DFT results

Calculations on hexagonal WN (space group No. 187) (under biaxial strain of -1.6% in the (0001) plane) with SevenNet-l3i5 (machine-learned potential) yield a cell volume per atom of 10.2 Å3/atom. Experimentally, unstrained WN (P-6m2) has a volume of 10.23 Å³/atom (diffraction).